Task: estimate the DFT-PBEsol result for ordered In0.25Ga0.5Al0.25Sb (Pmm2, #25).
Answer: shear modulus (VRH average) 27.25 GPa, E_Hill 69.17 GPa, Poisson's ratio (Voigt–Reuss–Hill average) 0.269, theoretical Vickers hardness (Hv, empirical model) 4.115 GPa and aggregate compressional wave velocity VP 4.037 km s⁻¹

Task: estimate the DFT-PBE result for InGaAlAs3 (P3m1, #156) (remark: doubtful).
Answer: shear modulus (VRH average) 30.00 GPa, E_Hill 76.43 GPa, elastic stiffness c11 98.79 GPa, elastic stiffness c12 41.70 GPa, elastic stiffness c13 27.74 GPa and elastic stiffness c33 114.4 GPa

Task: estimate the GFN1-xTB (tight binding) result for ordered Ga0.2In0.8P0.8As0.2 (R3m, #160).
Answer: shear modulus (VRH average) 24.20 GPa, E_Hill 64.67 GPa, elastic stiffness c11 100.1 GPa, elastic stiffness c12 48.11 GPa, elastic stiffness c13 44.70 GPa and elastic stiffness c33 117.5 GPa

Q: What does MACE-MPA-0 (machine-learned potential) give for Ag2Ni3Sn2 (Cm, #8)?
A: The shear modulus (VRH average) is 24.91 GPa, the E_Hill is 67.93 GPa, the Poisson's ratio (Voigt–Reuss–Hill average) is 0.363, the aggregate compressional wave velocity VP is 3.658 km s⁻¹, the shear sound speed (polycrystalline) is 1.694 km s⁻¹ and the Debye temperature from elastic wave velocities is 220.1 K.

Q: What does DFT (LDA) give for elemental silicon (Si)?
A: The shear modulus (VRH average) is 63.68 GPa, the E_Hill is 156.0 GPa, the elastic stiffness c11 is 160.2 GPa, the elastic stiffness c12 is 61.40 GPa and the elastic stiffness c44 is 75.49 GPa.
In experiments on Si (Fd-3m), the shear modulus is 68.1 GPa (isotropic-solid value), the Young's modulus is 169 GPa (single crystal, bulk crystal), the C11 is 165.8 GPa (single crystal, 300 K), the C12 is 64 GPa (cubic, single crystal, 298 K) and the C44 is 79.62 GPa (single crystal, 300 K).

Task: estimate the PET-OMAD-S (machine-learned potential) result for Cd2HgS2Te (P3m1, #156).
Answer: shear modulus (VRH average) 13.61 GPa, E_Hill 37.51 GPa, elastic stiffness c11 73.99 GPa, elastic stiffness c12 40.25 GPa, elastic stiffness c13 37.24 GPa and elastic stiffness c33 82.98 GPa

Q: What does PBE+D3(BJ) give for CdI2-type vanadous chloride (remark: not the ground state)?
A: The shear modulus (VRH average) is 15.47 GPa, the E_Hill is 39.15 GPa, the elastic stiffness c11 is 82.70 GPa, the elastic stiffness c12 is 22.70 GPa, the elastic stiffness c13 is 12.53 GPa and the elastic stiffness c33 is 27.84 GPa.

Task: estimate the MACE-MPA-0 (machine-learned potential) result for AlGaB2As4 (P-42m).
Answer: shear modulus (VRH average) 39.39 GPa, E_Hill 101.4 GPa, elastic stiffness c11 104.3 GPa, elastic stiffness c12 57.07 GPa, elastic stiffness c13 63.55 GPa and elastic stiffness c33 148.5 GPa

Q: What does PET-OMat-S (machine-learned potential) give for CaB2PtO6 (R-3, #148)?
A: The shear modulus (VRH average) is 47.81 GPa, the E_Hill is 126.7 GPa, the elastic stiffness c11 is 252.3 GPa, the elastic stiffness c12 is 97.37 GPa, the elastic stiffness c13 is 83.76 GPa and the elastic stiffness c33 is 124.0 GPa.

Q: What does PET-OMAD-S (machine-learned potential) give for β-trisilicon tetranitride (P63/m, #176) (started as P63)?
A: The shear modulus (VRH average) is 107.5 GPa, the E_Hill is 280.1 GPa, the elastic stiffness c11 is 395.0 GPa, the elastic stiffness c12 is 186.8 GPa, the elastic stiffness c13 is 116.7 GPa and the elastic stiffness c33 is 496.3 GPa.
As measured, it has a shear modulus of 122 GPa (ceramic, 298 K, hot-pressed with Y2O3 sintering aid), a Young's modulus of 300 GPa (β, ceramic), a C11 of 433 GPa (single crystal, Brillouin scattering), a C12 of 195 GPa (single crystal, Brillouin scattering), a C13 of 120 GPa (β) and a C33 of 600 GPa (β, single crystal, single-crystal grains in sintered ceramic).

Task: estimate the DFT-PBE result for aluminium orthophosphate (AlPO4) (I-4, #82).
Answer: shear modulus (VRH average) 24.03 GPa, E_Hill 52.02 GPa, elastic stiffness c11 66.34 GPa, elastic stiffness c12 -26.13 GPa and elastic stiffness c13 14.04 GPa
In the lab, AlPO4 (berlinite, P3121) shows a shear modulus of 33 GPa (single crystal, 298 K, isotropic average).

Q: What does SevenNet-0+D3(BJ) (machine-learned potential) give for HfSSe (P3m1)?
A: The shear modulus (VRH average) is 25.50 GPa, the E_Hill is 64.27 GPa, the elastic stiffness c11 is 115.6 GPa, the elastic stiffness c12 is 33.95 GPa, the elastic stiffness c13 is 17.49 GPa and the elastic stiffness c33 is 59.60 GPa.

Q: What does SevenNet-0 (machine-learned potential) give for IrCu5 (C2/m)?
A: The shear modulus (VRH average) is 48.10 GPa and the E_Hill is 131.5 GPa.

Q: What does SevenNet-l3i5 (machine-learned potential) give for BaCaZr2O6 (Pmm2)?
A: The shear modulus (VRH average) is 58.55 GPa, the E_Hill is 151.9 GPa, the Poisson's ratio (Voigt–Reuss–Hill average) is 0.297, the aggregate compressional wave velocity VP is 6.367 km s⁻¹, the shear sound speed (polycrystalline) is 3.419 km s⁻¹ and the Debye temperature from elastic wave velocities is 459.7 K.

Task: estimate the PET-OMat-S (machine-learned potential) result for ordered Nb0.75Ta0.25O2 (Cmmm, #65).
Answer: shear modulus (VRH average) 96.22 GPa, E_Hill 254.1 GPa, Poisson's ratio (Voigt–Reuss–Hill average) 0.320, aggregate compressional wave velocity VP 7.400 km s⁻¹, shear sound speed (polycrystalline) 3.805 km s⁻¹ and Debye temperature from elastic wave velocities 550.5 K

Task: estimate the MACE-MPA-0 (machine-learned potential) result for ordered Li3Cd0.5Zn0.5 (R-3m, #166).
Answer: shear modulus (VRH average) 9.53 GPa, E_Hill 24.33 GPa, elastic stiffness c11 41.72 GPa, elastic stiffness c12 9.75 GPa, elastic stiffness c13 3.14 GPa and elastic stiffness c33 48.10 GPa

Q: What does PET-OMat-S (machine-learned potential) give for TiNbRu4Al2 (P4/mmm)?
A: The shear modulus (VRH average) is 97.49 GPa, the E_Hill is 253.8 GPa, the elastic stiffness c11 is 342.7 GPa, the elastic stiffness c12 is 150.2 GPa, the elastic stiffness c13 is 145.5 GPa and the elastic stiffness c33 is 349.1 GPa.

Q: What does PET-OMat-S (machine-learned potential) give for ordered CaMg0.5Zn0.5NI (Cmm2, #35)?
A: The shear modulus (VRH average) is 12.22 GPa and the E_Hill is 33.06 GPa.

Q: What does PET-OMat-S (machine-learned potential) give for Heusler LiNi2Sn (on the lattice of MnNi2Sn)?
A: The shear modulus (VRH average) is 21.71 GPa, the E_Hill is 60.62 GPa, the elastic stiffness c11 is 99.01 GPa, the elastic stiffness c12 is 96.03 GPa, the elastic stiffness c44 is 65.40 GPa and the Poisson's ratio (Voigt–Reuss–Hill average) is 0.396.

Task: estimate the SevenNet-0 (machine-learned potential) result for Ba2CeRuO6 (Fm-3m).
Answer: shear modulus (VRH average) 49.73 GPa, E_Hill 131.9 GPa, Poisson's ratio (Voigt–Reuss–Hill average) 0.326, aggregate compressional wave velocity VP 5.411 km s⁻¹, shear sound speed (polycrystalline) 2.748 km s⁻¹ and Debye temperature from elastic wave velocities 368.4 K

Q: What does MACE-MPA-0 (machine-learned potential) give for BaPbHf2O6 (Pmm2)?
A: The shear modulus (VRH average) is 79.05 GPa, the E_Hill is 202.3 GPa, the Poisson's ratio (Voigt–Reuss–Hill average) is 0.279, the aggregate compressional wave velocity VP is 5.365 km s⁻¹, the shear sound speed (polycrystalline) is 2.968 km s⁻¹ and the Debye temperature from elastic wave velocities is 401.4 K.

Task: estimate the DFT-PBEsol result for rock-salt CsF (Fm-3m).
Answer: shear modulus (VRH average) 10.95 GPa, E_Hill 28.81 GPa, elastic stiffness c11 50.46 GPa, elastic stiffness c12 13.89 GPa and elastic stiffness c44 7.66 GPa
In experiments on it, the shear modulus is 9.61 GPa (NaCl structure, polycrystal, 298 K, Voigt-Reuss-Hill average of single-crystal constants, from single-crystal elastic constants), the Young's modulus is 25.41 GPa (NaCl structure, polycrystal, 298 K, Voigt-Reuss-Hill average of single-crystal constants, from single-crystal elastic constants), the C11 is 50.8 GPa (300 K), the C12 is 12.45 GPa (300 K) and the C44 is 7.03 GPa (NaCl structure).

Task: estimate the GFN1-xTB (tight binding) result for h-boron nitride.
Answer: shear modulus (VRH average) 79.68 GPa, E_Hill 197.6 GPa and E − E(P-6m2) -0.34 meV atom⁻¹
When it is measured, the Young's modulus is 84.83 GPa (α, ceramic, 298 K, hot-pressed, parallel to pressing direction). When BN (cubic, F-43m) is measured, the shear modulus is 405 GPa (polycrystal, 298 K).

Q: What does MACE-MPA-0 (machine-learned potential) give for Sr2HfNbO6 (Pmmm)?
A: The shear modulus (VRH average) is 82.76 GPa, the E_Hill is 212.2 GPa, the Poisson's ratio (Voigt–Reuss–Hill average) is 0.282, the aggregate compressional wave velocity VP is 6.490 km s⁻¹, the shear sound speed (polycrystalline) is 3.577 km s⁻¹ and the Debye temperature from elastic wave velocities is 493.3 K.